First-principles data

K₂SnBr₃I₃ [Fmm2]
functional: DFT-PBE
average electron effective mass: 0.27 m_0

Hg2TeS [P4/mmm]
functional: PW91
remark: doubtful
near-Fermi-level density of states (DOS, window half-width ≈ 0.2 eV): 0.666 states/eV per atom
Fermi-surface average of v_F: 4.964 10⁵ m/s

GeSiN2O [Cm], -1.5% biaxial strain in the (001) plane
functional: DFT (LDA)
computed lowest direct band-gap energy E_dir: 3.717 eV

LaIrSi₃ [I4mm], -3% (001) biaxial strain, out-of-plane dimension fixed
functional: r2SCAN+SOC
computed band gap: 0.0 eV
expt.: unstrained LaIrSi3 (I4mm): band gap = 0 eV (a metal, no gap)

Ge3Si2C3 [Pm], +2.4% biaxial strain in the (100) plane, other dimensions held
functional: DFT (LDA)
computed band gap: 0.0 eV

SnZrS2Se2 [P3m1]
functional: PBE+D3(BJ)
computed band gap: 0.6 eV

rhombohedral lanthanum ferrite, pressure: 2 GPa
functional: DFT-PBEsol
lattice parameter a: 5.532 Å
lattice constant c: 13.21 Å
crystal density: 6.908 g/cc
avg. NN distance r_NN: 2.058 Å
min. La–1NN distance: 2.375 Å
distance from La to its farthest first-shell neighbor: 2.375 Å
expt.: LaFeO3 (orthorhombic perovskite, Pbnm, Pnma) at ambient pressure: density = 6.705 g/cm³ (powder, XRD Rietveld refinement)

tin telluride, nanosheet, in-plane uniaxial ε = +1.5%, ⊥ shortest lattice translation, other dimensions kept constant
functional: DFT-PBE
remark: doubtful: the k-points may have missed a band edge, or a crossing of bands
computed band gap: 0.7 eV

Mn₃Co₃Ga₂N₂ [Pmmm], (100) biaxial strain, ε = -3%
functional: PET-OMat-S (machine-learned potential)
energy relative to the unstrained structure: 23.20 meV/atom
half-trace of the in-plane stress tensor (compression negative): -12.56 GPa

TaIrS₄ [P2/m]
functional: rev-vdW-DF2
remark: doubtful: it includes the strain energy of another functional's geometry
formation energy per atom: -0.8 eV/atom

Hf₃ZrSe₈ [Amm2]
functional: DFT-r2SCAN
computed band gap: 0.5 eV

CrFe₂CoNi₈ [P4/mmm]
functional: MACE-MPA-0 (machine-learned potential)
stiffness matrix element C44: 133.8 GPa

Ag₃Cu₃In₂ [Pmm2]
functional: DFT-PBEsol
atomic volume: 17 Å³ per atom

Nb₂SeTe₃, nanosheet
functional: DFT-r2SCAN
work function φ: 5.3 eV

Co₂Ni₂GeSi₃ [Pm], (001) biaxial strain, ε = -1.5%
functional: PET-OMat-S (machine-learned potential)
energy relative to the unstrained structure: 4.951 meV/atom
half-trace of the in-plane stress tensor (compression negative): -4.247 GPa

SnTiC₂ [R3̄m], pressure: 3 GPa
functional: DFT-PBEsol
lattice parameter a: 3.200 Å
lattice constant c: 15.47 Å
crystal density: 6.922 g/cc
avg. NN distance r_NN: 2.227 Å
min. C–1NN distance: 2.201 Å
distance from C to its farthest first-shell neighbor: 2.307 Å

wurtzite magnesium telluride [P6₃mc], under uniaxial strain of +3% in the [11̄00] direction
functional: GW (G0W0 from PBE)
computed lowest direct band-gap energy E_dir: 3.620 eV
expt.: unstrained MgTe (β, wurtzite, P63mc): band gap = 3.49 eV (direct)

AgCu₅Sn₂ [Pm], under uniaxial strain of +1.6% in the [001] direction
functional: DFT (LDA)
atomic volume: 14 Å³ per atom

HfRhGe [P6̄2m], (0001) biaxial strain, ε = -1%
functional: DFT-r2SCAN
lattice parameter a: 6.504 Å
lattice constant c: 3.959 Å
crystal density: 12.16 g/cc
avg. NN distance r_NN: 2.592 Å
min. Hf–1NN distance: 2.768 Å
distance from Hf to its farthest first-shell neighbor: 3.351 Å
expt.: unstrained HfRhGe (P-62m): a = 6.591, c = 3.882 Å (X-ray powder diffraction)

CuNi2O4 [Fd-3m]
functional: DFT-PBEsol
highest spin magnetic moment among all atomic sites: 0.320 μB

lithium hydride [Fm3̄m]
functional: PBE+D3
average high-frequency dielectric constant: 4.515
n_∞ (orientational average): 2.125
birefringence n_∥ − n_⊥ relative to the optic axis: 0.000
expt.: electronic permittivity = 3.6 (table mostly at 300 K), refractive index = 1.9847 (at 589.2 nm, 298 K, prism refraction)

Cu2ZnHfSe4 [I-42m]
functional: DFT-r2SCAN
remark: doubtful
reciprocal of the direction-averaged inverse hole effective mass: 1.574 m_0

Ti4CN3 [R-3m], -3% biaxial strain in the (0001) plane
functional: DFT-PBE
near-Fermi-level density of states (DOS, window half-width ≈ 0.2 eV): 0.352 states/eV per atom
energy relative to the unstrained structure: 33.29 meV/atom
half-trace of the in-plane stress tensor (compression negative): -18.95 GPa

Hf₃TaNb₂C₆ [P3̄m1], +2.4% (112̄0) biaxial strain, out-of-plane dimension fixed
functional: DFT-PBE
near-Fermi-level density of states (DOS, window half-width ≈ 0.4 eV): 0.308 states/eV per atom
energy relative to the unstrained structure: 26.09 meV/atom
half-trace of the in-plane stress tensor (compression negative): 14.66 GPa

defect chalcopyrite mercury thiogallate, (001) biaxial strain, ε = +1.5%
functional: MACE-MPA-0 (machine-learned potential)
energy relative to the unstrained structure: 1.353 meV/atom
half-trace of the in-plane stress tensor (compression negative): 0.585 GPa

B1 silicon carbide
functional: DFT-PBEsol
near-Fermi-level density of states (DOS, window half-width ≈ 0.2 eV): 0.154 states/eV per atom
Fermi-surface average of v_F: 5.154 10⁵ m/s
total-energy difference E − E_R3m: 657.9 meV/atom

Ba₃CaP₂O [P4/mmm]
functional: DFT (LDA)
computed band gap: 0.0 eV

W2MoReS8 [P-6m2]
functional: optB88-vdW
near-Fermi-level density of states (DOS, window half-width ≈ 0.4 eV): 0.282 states/eV per atom

zinc-blende tin carbide
functional: DFT (LDA)
remark: doubtful: it includes the strain energy of another functional's geometry
total-energy difference E − E_P63mc: 2.21 meV/atom

FeNiSi₄ [R3̄m]
functional: DFT-r2SCAN
near-Fermi-level density of states (DOS, window half-width ≈ 0.2 eV): 0.388 states/eV per atom

hexagonal chromium disilicide, under uniaxial strain of -1.2% in the [0001] direction
functional: DFT-r2SCAN
atomic volume: 12 Å³ per atom
expt.: unstrained CrSi2 (P6422): volume = 12.02 Å³/atom (diffraction)

In₇PAs₃Sb₃ [Imm2]
functional: DFT-PBE
distance from As to its farthest first-shell neighbor: 2.709 Å